Formula & Space group & Case & Functional & Remark & Magnetic moment per atom [μB per atom] & expt. \\
\hline
Ca7Fe4Pb13 & P4/m & - & PBE & - & 0.36 & - \\
HfNiGe & F-43m & on the lattice of HfNiSn & LAK & - & 0.00 & - \\
Pb$_{4}$MnAs$_{3}$O$_{13}$ & #160 & - & r2SCAN & - & 0.19 & - \\
Ru3Co & Pmm2 & on the lattice of Ru3Pt & PBEsol & - & 0.18 & - \\
Hg$_{2}$CrGe$_{2}$ & #44 & - & BLYP & - & 0.84 & - \\
Sr2RuNbO6 & I4/m & - & HSE06 & - & 0.10 & - \\
Fe2Al2As2O9 & Pbam & - & PBE+U & - & 0.00 & - \\
VNCl & Cmmm & at 6 GPa & LDA & - & 0.12 & - \\
rhombohedral CrBr$_{3}$ & - & (0001) plane strained biaxially by -1% & r²SCAN+rVV10 & - & 0.75 & unstrained CrBr3 (BiI3 type, R-3): saturation moment per atom 0.75 μB (saturation magnetization, easy axis c) \\
Tl$_{2}$MnGeTe$_{4}$ & #121 & +2.4% biaxial strain parallel to (001), zero out-of-plane strain & PBEsol & - & 0.00 & - \\
CsCuBr$_{3}$ & #194 & - & PBE & - & 0.20 & - \\
Co2Au3 & R-3m & on the lattice of Co2Cu3 & PBE & - & 0.62 & - \\
Hf$_{3}$V$_{2}$N$_{5}$ & #71 & - & PBE & doubtful & 0.10 & - \\
Be4TiV & F-43m & +1.6% biaxial strain in the (110) plane & PBEsol & - & 0.38 & - \\
FeCoNi & #10 & -1.6% [001] uniaxial strain & WC & - & 1.62 & unstrained Fe0.333Co0.333Ni0.333 (alloy, Fm-3m): saturation moment per atom 1.702 μB (5 K, SQUID magnetometry) \\
CdMnTe$_{2}$ & #166 & - & PBEsol & - & 0.00 & - \\
Fe$_{5}$Co$_{2}$PdNi$_{2}$ & #123 & +1.5% [001] uniaxial strain & PBE & - & 1.89 & - \\
Eu5Ag19B6 & P6/mmm & - & PBE+U & - & 1.22 & - \\
Hf1 O6 Ru1 Sr2 & C2/m, #12 & ε_biax = +2% in the (001) plane & r2SCAN & - & 0.20 & - \\
rutile VO2 & P42/mnm & -1.2% biaxial strain in the (110) plane & LDA & - & 0.31 & - \\
CuZnGe$_{2}$O$_{6}$ & #146 & fixed CuZnSn$_{2}$O$_{6}$ cell & PBE & doubtful & 0.10 & - \\
Li5VP2O9 & I4/mcm & +1% biaxial strain in the (100) plane & PBE & - & 0.12 & - \\
NiAs-type CrTe & #194 & +1% [11$\bar{2}$0] uniaxial strain & optB88-vdW & - & 1.97 & unstrained CrTe (P63/mmc): saturation moment per atom 1.2 μB \\
Ba$_{2}$ZrFeO$_{6}$ & #225 & - & revPBE & - & 0.38 & - \\
Fe$_{2}$Co$_{3}$Ag$_{3}$ & #99 & - & PBE & - & 1.33 & - \\
V2S3Te & P3m1 & on the lattice of Mo2S3Te & HSEsol & - & 0.37 & - \\
VFe$_{2}$Be & #225 & fixed VFe$_{2}$Al cell & PBE & - & 0.23 & - \\
NbMnSi & #189 & - & LAK & - & 0.94 & - \\
Cr$_{2}$OSI$_{2}$ & #25 & under an applied pressure of 1 GPa & rev-vdW-DF2 & - & 1.00 & - \\
MnInFeO4 & Imma & - & r2SCAN & - & 0.00 & - \\
alpha-MnTe & - & (0001) plane strained biaxially by -3% & SCAN & - & 0.00 & - \\
TiV$_{3}$O$_{8}$ & #10 & -2.25% biaxial strain parallel to (001), zero out-of-plane strain & PBEsol & - & 0.24 & - \\